Computed values

Calculations on GaAl3N4 (P-4m2) (-3.6% biaxial strain in (110), no Poisson relaxation) with TASK (remark: doubtful) yield a hole mass (harmonic mean over directions) of 0.788 m_e.

Measurements on unstrained ZrOS (P213) find a volume of 15.40 Å³/atom (diffraction). With DFT (PBE), we obtain for cubic ZrOS (+0.75% uniaxial strain parallel to [111]) a volume of 15.9 Å³/atom.

With DFT (PBEsol), we obtain for PdInSn2 (P-3m1) (+1.2% biaxial strain in the (10-10) plane) a density of states within about 0.2 eV of the Fermi level of 0.403 states/eV per atom, a mean Fermi velocity of 7.483 10⁵ m/s, an energy relative to the unstrained cell of 1.157 meV/atom and a mean in-plane stress, positive in tension of 0.917 GPa.

Calculations on YBaCuRuO5 (P4mm) with DFT (PBEsol) yield a volume of 12.6 Å³/atom.

Calculations on cubic SrHfO3 (Pm-3m) with PET-OMat-S (machine-learned potential) yield a volume of 14.2 Å³/atom.

With SevenNet-l3i5+D3(BJ) (machine-learned potential), we obtain for InGa3Te4 (P3m1) (remark: without LO-TO splitting) a highest zone-center phonon of 255 cm-1.

With PET-MAD-S 1.6 (machine-learned potential), we obtain for a sheet of MoSTe a lowest optical phonon at the zone centre (negative if imaginary) of 155.6 cm⁻¹.

With DFT (LDA), we obtain for GeSiC2 (P-6m2) (P-6m2-type order, 50% pairs of dissimilar atoms) (remark: doubtful: it includes the strain energy of another functional's geometry) a formation energy of 0.63 eV/atom.

As measured, SnO2 (P42/mnm) has a volume of 11.97 Å³/atom (diffraction). Calculations on rutile SnO2 (P42/mnm) with DFT (PBE) yield a volume of 12.8 Å³/atom.

Calculations on Cd5ZnO6 (P-3m1) (at 20 GPa) with hybrid DFT (HSE06) yield a calculated smallest direct gap of 1.369 eV.

With PET-OMat-S (machine-learned potential), we obtain for HfZrMo2O8 (Pmmm) a volume of 10.7 Å³/atom.

With TPSS, we obtain for hcp Sc (P63/mmc) (biaxial ε_∥ = +2.25%, (10-10) plane) a density of states within about 0.2 eV of the Fermi level of 2.128 states/eV per atom and a mean Fermi velocity of 2.151 10⁵ m/s.

Calculations on Mg4SnGeSi2N8 (P1) (-1% uniaxial strain parallel to [001]) with MACE-MPA-0 (machine-learned potential) yield a volume of 12.0 Å³/atom.

Calculations on In2PAs (Pmn21) with DFT (r2SCAN) yield a transverse speed of sound in a polycrystal of 2.487 km/s and an elastic Debye temperature of 274.9 K.

Calculations on Cu2Bi2Cr2O9 (P21/c) with PBE+U yield a lattice constant a of 5.957 Å, a lattice constant b of 9.333 Å, a lattice constant c of 7.999 Å and a β of the conventional cell of 90.50 °.

With PBE+D3(BJ), we obtain for a sheet of In6Se5S (+1% uniaxial strain along the shortest lattice vector) (remark: doubtful) an ionization potential of 5.78 eV.